Simulation summary

crystal & space group & case & functional & net magnetic moment [μB per atom] & experimental value \\
\hline
Fe5B2Si & I4/mcm & at 12 GPa & PBEsol & 0.90 & Fe5B2Si (I4/mcm): net moment = 1.13 μB/atom (at 5 K, from the magnetisation in 5 T, on a polycrystal) \\
Ag3Al3Co2 & P4/mmm, no. 123 & at 5 GPa & HSE06 & 0.34 & - \\